DFT results

tetragonal AgInS2 by HSEsol -> volume 23.9 Å³/atom; vs lab value: volume 24.16 Å³/atom (diffraction)
rhombohedral TlBiS2 (#166) by r2SCAN+D3 -> volume 26.8 Å³/atom; vs lab value: volume 26.59 Å³/atom (295 K, diffraction)
Li(H2SeO3)(HSeO3) (Pc) by DFT (LDA) -> volume 9.8 Å³/atom; vs lab value: volume 10.77 Å³/atom (diffraction)
orthorhombic PdSe2 (Pbca) by DFT (LDA) -> volume 18.9 Å³/atom; vs lab value: volume 21.20 Å³/atom (diffraction)